{"compound": "Sc3HfAl8", "space_group": "P3m1", "method": "DFT (r2SCAN)", "V_zz at the Hf nucleus [×10²¹ V/m²]": -2.11, "η of the EFG at Hf": 0.00, "Hf NQCC (absolute value) [MHz]": 172, "highest NQR transition frequency for Hf [MHz]": 36.9}
{"compound": "Ag2ZnGa8", "space_group": "C2/m", "method": "DFT (r2SCAN)", "formation energy per atom [eV atom⁻¹]": 0.1}
{"compound": "ZrFe6Ge6", "space_group": "P6/mmm", "measured": "volume 13.59 Å³/atom (diffraction)", "method": "DFT (r2SCAN)", "volume [Å3/atom]": 14}
{"compound": "Eu3Si2As4", "space_group": "P21/c", "method": "r2SCAN+rVV10", "volume [Å3/atom]": 25}
{"compound": "CsMnCl3·2H2O", "space_group": "Pcca", "measured": "volume 17.04 Å³/atom (293 K, diffraction)", "method": "r2SCAN+U", "volume [Å3/atom]": 17}
{"compound": "Ca2RhO4", "space_group": "Cmmm", "method": "hybrid DFT (HSE06)", "calculated VBM–CBM gap [eV]": 1.6}
{"compound": "Sr2Au3InAl4", "space_group": "P-4m2", "method": "DFT (r2SCAN)", "first-neighbor distance r(Au–Al) [Å]": 2.55, "first-neighbor distance r(In–Al) [Å]": 2.74, "first-neighbor distance r(Sr–Al) [Å]": 3.38}
{"compound": "Y6RuTe5", "space_group": "C2/m", "method": "r2SCAN+rVV10", "magnitude of m_s(Ru) with SOC [μB]": 0.18}
{"compound": "Rb3Sm3US8", "space_group": "R-3m", "method": "r2SCAN+rVV10", "number of electrons in occupied 4p states per Rb atom": 6.0, "centroid of the occupied Rb 4p PDOS (E_VBM = 0) [eV]": -11.21, "number of electrons in occupied 5d states per Sm atom": 1.8, "number of electrons in occupied 6d states per U atom": 2.3, "number of electrons in occupied 5f states per U atom": 2.8, "centroid of the occupied U 5f PDOS (E_VBM = 0) [eV]": -0.73}
{"compound": "NiPt(BO3)2", "space_group": "R-3", "method": "r2SCAN+U", "average Bader volume of Ni [Å^3]": 8.7, "average Bader volume of Pt [Å^3]": 12.0, "average Bader volume of B [Å^3]": 1.5, "average Bader volume of O [Å^3]": 11.2}
{"compound": "LaSc2O2N", "space_group": "P-3m1", "method": "DFT (r2SCAN)", "DOS at the Fermi level [per eV per atom]": 0.18}
{"compound": "FeF2", "space_group": "Pbca", "method": "r2SCAN+U shifted to the HSE06 gap", "direct optical absorption onset E_onset at 1 μm⁻¹ [eV]": 4.35, "calculated energy difference ΔE (absorption onset minus band gap) [eV]": 0.63, "direct optical absorption onset E_onset at 10 μm⁻¹ [eV]": 6.52, "589 nm absorption coefficient due to k-conserving transitions [per μm]": 0.00, "ideal solar cell efficiency for a 0.5 μm thick absorber with direct absorption only [%]": 0.0}
{"compound": "V6BP2", "space_group": "P-62m", "method": "DFT (r2SCAN)", "interband imaginary permittivity ε″ at 0.5 eV": 87, "interband imaginary permittivity ε″ at 0.75 eV": 46, "interband imaginary permittivity ε″ at 1 eV": 42, "interband imaginary permittivity ε″ at 1.25 eV": 39, "interband imaginary permittivity ε″ at 1.5 eV": 42, "interband imaginary permittivity ε″ at 2 eV": 28}
{"compound": "Sc2NiIrAl4", "space_group": "Amm2", "method": "DFT (r2SCAN)", "interband imaginary permittivity ε″ at 3 eV": 13, "interband imaginary permittivity ε″ at 5 eV": 9.7}
{"compound": "La2Ir4ZnAs3", "space_group": "P-4m2", "method": "DFT (r2SCAN)", "DOS at the Fermi level [per eV per atom]": 0.41}
{"compound": "Ru2GaAl", "space_group": "Fm-3m", "method": "DFT (r2SCAN)", "real permittivity ε′ at 633 nm": -2.4, "imaginary relative permittivity (2nk) at 633 nm": 3.4}
{"compound": "C8H14Br2N2O2", "space_group": "P21/c", "method": "r2SCAN+rVV10 shifted to the HSE06 gap", "refractive index for 589 nm light polarised parallel to the b-axis": 1.61, "refractive index at 589 nm at 37° to the c axis": 1.65, "index of refraction at 19° to the a-axis for a wavelength of 589 nm": 1.79}
{"compound": "Ta3Mo2Rh", "space_group": "P4/mmm", "method": "DFT (r2SCAN)", "rigidity modulus [GPa]": 76.0, "elastic modulus (E) [GPa]": 207, "negative ratio of transverse to axial strain": 0.36, "theoretical density [g/cm³]": 14.1, "incompressibility K [GPa]": 244, "universal anisotropy index A^U": 0.72}
{"compound": "C8H16CaO9P2", "space_group": "C2/c", "method": "r2SCAN+rVV10", "average Bader volume of Ca [Å^3]": 11.9, "average Bader volume of H [Å^3]": 4.3, "average Bader volume of C [Å^3]": 11.1, "average Bader volume of P [Å^3]": 3.5, "average Bader volume of O [Å^3]": 17.5}
{"compound": "AgAu6Zn6", "space_group": "P6/mmm", "method": "DFT (r2SCAN)", "V_zz at the Zn nucleus [×10²¹ V/m²]": 2.61, "η of the EFG at Zn": 0.46, "Zn NQCC (absolute value) [MHz]": 7.71, "highest NQR transition frequency for Zn [MHz]": 2.23}
{"compound": "KRhU2S4", "space_group": "Cmcm", "method": "DFT (r2SCAN)", "formation energy per atom [eV atom⁻¹]": -1.6}
{"compound": "Mo2NiPd6", "space_group": "Fmmm", "method": "DFT (r2SCAN)", "formation energy per atom [eV atom⁻¹]": 0.0}
{"compound": "La2Mg15In2", "space_group": "R-3m", "method": "DFT (r2SCAN)", "σ_abs/V for a small spherical nanoparticle in water at λ = 400–700 nm [μm²/μm³]": 11, "σ_abs/V for a small spherical nanoparticle in water at λ = 700–1350 nm [μm²/μm³]": 2.6}
{"compound": "Pt3Sb2", "space_group": "P-3m1", "method": "DFT (r2SCAN)", "DOS at the Fermi level [per eV per atom]": 0.40}
{"compound": "ZrCrAl6", "space_group": "P4/mmm", "method": "DFT (r2SCAN)", "V_zz at the Zr nucleus [×10²¹ V/m²]": -2.78, "η of the EFG at Zr": 0.00, "Zr NQCC (absolute value) [MHz]": 11.8, "highest NQR transition frequency for Zr [MHz]": 3.54, "V_zz at the Cr nucleus [×10²¹ V/m²]": -2.38, "η of the EFG at Cr": 0.00}
{"compound": "Ag2ZrBr6", "space_group": "R-3", "method": "r2SCAN+rVV10", "m_e* [mₑ]": 1.70}
{"compound": "Rb2SrPbSb2", "space_group": "Ibam", "method": "r2SCAN+rVV10", "first-neighbor distance r(Pb–Sb) [Å]": 3.25, "first-neighbor distance r(Sr–Sb) [Å]": 3.29, "first-neighbor distance r(Rb–Sb) [Å]": 3.70}
{"compound": "RuMo2Te4", "space_group": "P1", "method": "r2SCAN+rVV10", "incompressibility [GPa]": 46}
{"compound": "CuAu-I-type MnIr", "method": "DFT (r2SCAN)", "bare Drude plasma energy [eV]": 5.15, "minimum unscreened plasma energy over polarizations [eV]": 4.20, "α_s (opaque sample) [%]": 38, "light transmittance τ_v of a 10 nm layer [%]": 8, "spectral width of the indefinite-permittivity range [eV]": 0.00, "⟨ε_2^inter⟩ (800–2500 nm)": 26}
{"compound": "RhInBi", "space_group": "F-43m", "method": "DFT (r2SCAN)", "number of electrons in occupied 4d states per Rh atom": 8.5, "occupied Rh 4d band center relative to the Fermi level [eV]": -2.23, "number of electrons in occupied 5s states per In atom": 1.2, "occupied In 5s band center relative to the Fermi level [eV]": -5.73, "number of electrons in occupied 5p states per In atom": 1.8, "number of electrons in occupied 6s states per Bi atom": 1.7}
{"compound": "Na3NiOs2O9", "space_group": "P-3m1", "method": "hybrid DFT (HSE06)", "size of the largest magnetic moment inside any nickel atomic sphere [μB]": 1.76, "size of the largest magnetic moment inside any osmium atomic sphere [μB]": 0.46, "size of the largest magnetic moment inside any oxygen atomic sphere [μB]": 0.18}
{"compound": "Th2O(PO4)2", "space_group": "Cmce", "method": "r2SCAN shifted to the HSE06 gap", "zero-frequency electronic refractive index": 1.67, "optical dielectric constant": 2.78, "n at 589 nm": 1.68, "long-wavelength refractive-index anisotropy": 0.070, "Δn(589 nm)": 0.074, "Abbe no.": 58}